Task: estimate the DFT (PBEsol) result for BaSrSbF in P4/nmm (in the BaSrBiF lattice) (remark: without LO-TO splitting).
Answer: highest optical phonon frequency at Γ 205 cm⁻¹

Q: What does DFT-LDA give for Y2CrN in C2/m?
A: The electronic density of states near the Fermi level (within about 0.4 eV) is 0.865 states/eV per atom, the electron spin polarization in an energy window around E_F is -11.07 % and the maximum site-projected spin moment is 3.654 Bohr magnetons.

Q: What does HSE06 hybrid DFT give for Sn2GePb5 in Pm ((001) plane strained biaxially by +1.5%)?
A: The electronic density of states near the Fermi level (within about 0.2 eV) is 0.140 states/eV per atom, the E_strain is 3.671 meV per atom and the mean in-plane stress σ_∥ (positive = tensile) is 1.034 GPa.

Q: What does PET-OMAD-S (machine-learned potential) give for Hf3CN2 in P-3m1?
A: The formation energy from the elements is -1.7 eV atom⁻¹.

Task: estimate the PBEsol+DMFT result for MgRuO4 in Pnc2.
Answer: max. long-lived d moment (PM state) 0.571 Bohr magnetons, max. instantaneous d moment 1.778 Bohr magnetons and m*/m_band 1.407

Q: What does DFT (PBEsol) give for Pb4MgS5 in R-3m (at p = 2 GPa) (remark: doubtful: the gap is so narrow that the bands may be crossed or inverted)?
A: The computed direct band gap is 0.326 eV.

Task: estimate the HSE06 hybrid DFT result for rutile GeO2 in P42/mnm (+3.6% shear strain between [001] and [100]) (remark: without LO-TO splitting).
Answer: highest optical phonon frequency at Γ 868 cm⁻¹
In the lab, unstrained GeO2 (rutile-type, P42/mnm) shows a highest zone-centre phonon of 873 cm⁻¹ (300 K, micro-Raman spectroscopy).

Task: estimate the DFT (PBEsol) result for MgGeAs2 in I-42d (at p = 2 GPa).
Answer: softest optical mode frequency at q = 0 (negative if unstable) 56.17 cm⁻¹

Q: What does HSE06 hybrid DFT give for KAu2SbSe4 in I-42m?
A: The computed E_gap is 0.0 eV.

Q: What does HSE06+D3(BJ) give for NbOClBr2 in C2?
A: The K_0 is 19 GPa.

Task: estimate the PBEsol+DMFT result for Mo3SSe3Te2 in P3m1.
Answer: computed E_gap 0.0 eV

Task: estimate the DFT (PBEsol) result for LiNaSO4 in I-4.
Answer: shear modulus (VRH average) 13.21 GPa, Young's modulus (Voigt–Reuss–Hill average) 35.47 GPa, C11 57.91 GPa, C12 26.91 GPa and C13 30.64 GPa

Task: estimate the r2SCAN meta-GGA result for NbZr2 in P6/mmm (in the HfZr2 lattice).
Answer: average nearest-neighbor distance ⟨d_NN⟩ 2.970 Å and average distance from the Nb site to its 14 nearest neighbors 3.264 Å

Task: estimate the optB86b-vdW result for Mg4Zn2S4TeSe in Cm.
Answer: computed E_gap 2.5 eV

Q: What does r2SCAN meta-GGA give for macedonite (PbTiO3)?
A: The a is 3.869 Å, the density is 7.722 g cm⁻³, the average nearest-neighbor distance ⟨d_NN⟩ is 1.995 Å and the mean separation ⟨d⟩ between lead and its 8 closest neighbors is 2.650 Å.
As measured, it has a = 3.903, c = 4.152 Å (tetragonal perovskite) and a density of 7.95 g/cm³ (tetragonal, single crystal, 293 K).

Task: estimate the GW (G0W0 from r2SCAN) result for LiNbO3-type ZnSnO3 in R3c.
Answer: computed E_gap 3.4 eV
Experiment gives it a band gap of 3.4 eV.